Calculated properties

Task: estimate the DFT-r2SCAN result for C1 N5 Zr6 [P-3m1, no. 164] (on the lattice of Ti6CN5).
Answer: mean distance to the nearest neighbour 2.120 Å and mean distance from the Zr site to its 6 nearest neighbours 2.124 Å

Task: estimate the DFT-r2SCAN result for Bi1 Ga3 In3 P5 [Cm, no. 8].
Answer: volume 24.7 Å³ per atom

Task: estimate the DFT-PBEsol result for Na2Sc2S3Te [C2] (on the lattice of Na2Al2S3Te).
Answer: static dielectric constant 8.9

Task: estimate the DFT-PBEsol result for Ge2 Ni1 Sn1 Sr1 [I4mm, no. 107] (remark: without LO-TO splitting).
Answer: highest zone-center phonon 230 cm⁻¹

Q: What does DFT-PBEsol give for ordered Sc0.5Al0.5N [P3m1, no. 156] (-1.5% uniaxial strain along [11-20])?
A: The volume is 12.2 Å³ per atom.

Task: estimate the PET-OMat-S (machine-learned potential) result for Hf4 In1 N2 Sn1 [P-6m2, no. 187].
Answer: elastic constant C44 88.18 GPa, Poisson's ratio (Hill average) 0.282, longitudinal speed of sound in a polycrystal 4.493 km/s, transverse speed of sound in a polycrystal 2.475 km/s and elastic Debye temperature 320.1 K

Q: What does PET-OMAD-S (machine-learned potential) give for Ti3TaNb2Mo3Al3 [Cmm2]?
A: The shear modulus (Hill average) is 69.55 GPa, the Young's modulus (Hill average) is 181.3 GPa, the highest zone-centre vibration of the computed cell is 322.2 cm⁻¹, the energy of mixing from TiNbMoAl and TiTaMoAl in the P4mm structure is 0.355 meV/atom, the Poisson's ratio (Hill average) is 0.304 and the longitudinal speed of sound in a polycrystal is 5.707 km/s.

Q: What does DFT-r2SCAN give for rhombohedral barium titanate?
A: The lowest optical phonon at the zone centre (negative if imaginary) is 170.6 cm⁻¹, the mean electronic relative permittivity is 5.246, the long-wavelength refractive index (mean over directions) is 2.290 and the birefringence (extraordinary less ordinary index) is -0.110.
In the lab, BaTiO3 (P4mm) shows a refractive index of 2.365 (at 546 nm) and a size of the birefringence of 0.07 (single crystal). In the lab, BaTiO3 (tetragonal perovskite, P4mm) shows an electronic permittivity of 5.3 (single crystal, ellipsometry).

Q: What does LAK give for LaInO3 [P63/mmc] (at 8 GPa)?
A: The calculated smallest direct gap is 3.422 eV.

Task: estimate the rVV10 result for Se1 Sn1 Te1 [P-3m1, no. 164] (on the lattice of TiSeTe) (remark: without LO-TO splitting).
Answer: highest zone-center phonon 226 cm⁻¹

Task: estimate the DD-r2SCANH result for Br4 I2 In1 Na1 Sr2 [P1, no. 1] (at 1 GPa).
Answer: calculated band gap 5.08 eV

Q: What does mBEEF give for In3Ga2AlAs6 [C222]?
A: The hole mass (harmonic mean over directions) is 0.096 m_e.

Q: What does DFT-r2SCAN give for Cr2 Ni9 W1 [P-3m1, no. 164]?
A: The magnetic moment is 0.53 μB per atom.

Task: estimate the DFT-PBEsol result for rhodium (Rh) [P63/mmc, no. 194] (+2% biaxial strain in the (0001) plane).
Answer: resistivity times mean free path, ρλ (in the basal plane) 4.215 10⁻¹⁶ Ω m², resistivity times mean free path, ρλ (along c) 3.801 10⁻¹⁶ Ω m², energy relative to the unstrained cell 19.00 meV/atom and mean in-plane stress, positive in tension 10.40 GPa

Task: estimate the PET-OMat-S (machine-learned potential) result for Nb1 Pt1 Ru2 [P4/mmm, no. 123].
Answer: bulk modulus 258 GPa

Task: estimate the MACE-MPA-0 (machine-learned potential) result for ordered Ba0.5Ca0.5ZnGe [P-3m1, no. 164].
Answer: elastic constant C44 31.19 GPa, Poisson's ratio (Hill average) 0.260, longitudinal speed of sound in a polycrystal 3.697 km/s, transverse speed of sound in a polycrystal 2.107 km/s and elastic Debye temperature 239.8 K

Q: What does PET-OMat-S (machine-learned potential) give for Mg1 Te3 Zn2 [C2221, no. 20]?
A: The volume is 31.2 Å³ per atom.

Q: What does DFT-r2SCAN give for K2 Pt1 S2 [Cmc21, no. 36] (at 4 GPa)?
A: The volume is 22.8 Å³ per atom.
Experiment gives K2 Pt1 S2 (Immm) at ambient pressure a volume of 23.82 Å³/atom (diffraction).

Q: What does DFT-r2SCAN give for ordered CsAuTe0.5Se2.5 [C2, no. 5]?
A: The hole mass (harmonic mean over directions) is 0.692 m_e, the highest zone-centre vibration of the computed cell is 236.4 cm⁻¹ and the energy of mixing from CsAuSe3 and CsAuTe3 in the C2/c structure is -6.727 meV/atom.

Q: What does DFT-r2SCAN give for orthorhombic osmium diboride [Pmmn, no. 59]?
A: The density of states within about 0.2 eV of the Fermi level is 0.185 states/eV per atom, the Drude plasma energy (mean over directions) is 4.601 eV and the resistivity times mean free path, ρλ (mean over directions) is 15.74 10⁻¹⁶ Ω m².

Q: What does DFT-r2SCAN give for ordered Cd2Sn0.5Ge0.5O4 [C2/m, no. 12] (+1% biaxial strain in the (010) plane)?
A: The volume is 13.4 Å³ per atom.

Q: What does DFT-PBEsol give for Bi1 Cd2 O6 Y1 [R3, no. 146]?
A: The elastic Debye temperature is 378.2 K.

Task: estimate the DFT-r2SCAN result for Al2 Se4 Te1 [I4/m, no. 87].
Answer: formation energy -0.73 eV per atom

Task: estimate the DFT-HSE06 result for Ca2 P1 Sb2 [Immm, no. 71].
Answer: lowest optical phonon at the zone centre (negative if imaginary) 49.10 cm⁻¹